Calculated properties

We ran DFT-LDA on a (001) thin film of InCl (approximately 9 Å thick, with Ag on the outermost In sites) and found that its calculated smallest direct gap is 1.926 eV.
We ran DFT (PBEsol) on ZrVC2 (R-3m) and found that its volume is 10.6 Å³/atom.
We ran HSE06@PBE on the (100) surface of CdZn2S3 (I-4m2) (3.9 Å film) and found that its calculated smallest direct gap is 3.391 eV.
We ran r2SCAN meta-GGA on KSn4P3O12 (R3c) (remark: doubtful: the result may have an error that comes from the set-up or the analysis) and found that its electron effective mass is 1.31 m_e.
When Sn at the Ga position (Sn_Ga) in a sheet of GaS (site fraction 1/18) is calculated with HSE03, the electron affinity is 4.04 eV.
We ran DFT (PBEsol) on the (111) surface of Pd (20.5 Å thick film) (remark: doubtful: it includes the strain energy of another functional's geometry) and found that its surface energy is 1.66 J/m2. Experiment gives Pd (fcc, Fm-3m) a mean surface energy of 2.1 J/m².
We ran DFT (PBE) on Sr at the Ba position (Sr_Ba) in BaPbZr2O6 (Pmm2) (site fraction 1/4) and found that its lattice constant a is 4.203 Å, its lattice constant b is 8.407 Å, its lattice constant c is 4.258 Å, its mean distance from the doped site to its 12 nearest neighbours is 2.962 Å and its change in volume per atom is -0.485 %.
When the (10-11) surface of GaAlO3 (R-3) (8.1 Å thick film) is calculated with optB88-vdW, the calculated smallest direct gap is 2.821 eV. Experiment gives GaAlO3 (alloy, R-3c) a band gap of 6.45 eV (film, XPS energy-loss onset).